{"compound": "trigonal InGaAsSb", "space_group": "P3m1", "method": "PET-OMat-S (machine-learned potential)", "atomic volume [Å^3/atom]": 30.2}
{"compound": "orthorhombic intermetallic RhCuAl₄", "space_group": "Cmmm", "system": "at 5 GPa", "method": "vdW-DF-C09", "atomic volume [Å^3/atom]": 16.0}
{"compound": "hexagonal HfZr₅N₆ (hafnium zirconium nitride)", "space_group": "P-6m2", "method": "PET-OMAD-S (machine-learned potential)", "atomic volume [Å^3/atom]": 11.7}
{"compound": "GeSiN2O", "space_group": "P21", "system": "+0.75% biaxial strain in the (100) plane", "method": "PET-OMat-S (machine-learned potential)", "atomic volume [Å^3/atom]": 13.3}
{"compound": "monoclinic TaSbO₅", "space_group": "Pm", "method": "PET-MAD-S 1.6 (machine-learned potential)", "atomic volume [Å^3/atom]": 13.7}
{"compound": "CaZrC4", "space_group": "P-1", "method": "SevenNet-0 (machine-learned potential)", "atomic volume [Å^3/atom]": 13.3}
{"compound": "orthorhombic Y₃InN₄ (yttrium indium nitride)", "space_group": "Cmmm", "method": "PBE", "atomic volume [Å^3/atom]": 14.4}
{"compound": "RbScTiO4", "space_group": "I4mm", "method": "PBEsol", "atomic volume [Å^3/atom]": 14.9}
{"compound": "rhombohedral PbSnI₄ (lead tin iodide)", "space_group": "R-3m", "system": "+1% biaxial strain in the (0001) plane", "method": "optB88-vdW", "atomic volume [Å^3/atom]": 44.2}
{"compound": "rhombohedral LaSbAl₂O₆", "space_group": "R3", "method": "PBE", "atomic volume [Å^3/atom]": 11.2}
{"compound": "orthorhombic NbW₃S₈ (niobium tungsten sulfide)", "space_group": "Cmcm", "method": "GFN1-xTB (tight binding)", "atomic volume [Å^3/atom]": 16.8}
{"compound": "rhombohedral La₂PbSnO₆ (lanthanum lead tin oxide)", "space_group": "R-3", "system": "-1.2% uniaxial strain along [11-20]", "method": "MACE-MPA-0 (machine-learned potential)", "atomic volume [Å^3/atom]": 16.6}
{"compound": "NiCO3", "space_group": "R-3c", "system": "+1% biaxial strain in the (0001) plane", "method": "PBE", "atomic volume [Å^3/atom]": 9.3, "experiment": "unstrained NiCO3 (R-3c): volume 8.98 Å³/atom (diffraction)"}
{"compound": "monoclinic ZrTaNbN₃ (zirconium tantalum niobium nitride)", "space_group": "C2/c", "system": "+0.5% uniaxial strain along [001]", "method": "CHGNet 0.3.0 (machine-learned potential)", "atomic volume [Å^3/atom]": 11.3}
{"compound": "rhombohedral PbHgTe₂ (lead mercury telluride)", "space_group": "R-3m", "system": "at 1 GPa", "method": "PBEsol", "atomic volume [Å^3/atom]": 29.5}
{"compound": "monoclinic Mg₃Zn₅SSe₇", "space_group": "Pm", "system": "-3% biaxial strain in the (010) plane", "method": "PBE", "atomic volume [Å^3/atom]": 23.5}
{"compound": "beta-iron tetraphosphide", "system": "-4.5% biaxial strain in the (001) plane", "method": "PBEsol", "atomic volume [Å^3/atom]": 13.1, "experiment": "unstrained FeP4 (C2/c): volume 14.55 Å³/atom (diffraction)"}
{"compound": "tetragonal KScHf₂O₆ (potassium scandium hafnium oxide)", "space_group": "P4/mmm", "method": "PBE", "atomic volume [Å^3/atom]": 13.6}
{"compound": "TbCo2Si", "space_group": "Pnma", "method": "PBE", "atomic volume [Å^3/atom]": 15.0}
{"compound": "monoclinic intermetallic Fe₇Co₆Ni", "space_group": "P2/m", "method": "PET-OMat-S (machine-learned potential)", "atomic volume [Å^3/atom]": 11.5}
{"compound": "hexagonal NbWS₂Se₂", "space_group": "P-6m2", "method": "vdW-DF-cx", "atomic volume [Å^3/atom]": 19.7}
{"compound": "B2 CoGa", "space_group": "Pm-3m", "system": "-1.6% uniaxial strain along [111]", "method": "PBEsol", "atomic volume [Å^3/atom]": 11.5, "experiment": "unstrained CoGa (Pm-3m): volume 11.98 Å³/atom (diffraction)"}
{"compound": "HfNbO4", "space_group": "I41/amd", "method": "LDA", "atomic volume [Å^3/atom]": 10.1}
{"compound": "SnSi2O6", "space_group": "C2", "system": "at 8 GPa", "method": "AM05", "atomic volume [Å^3/atom]": 11.5}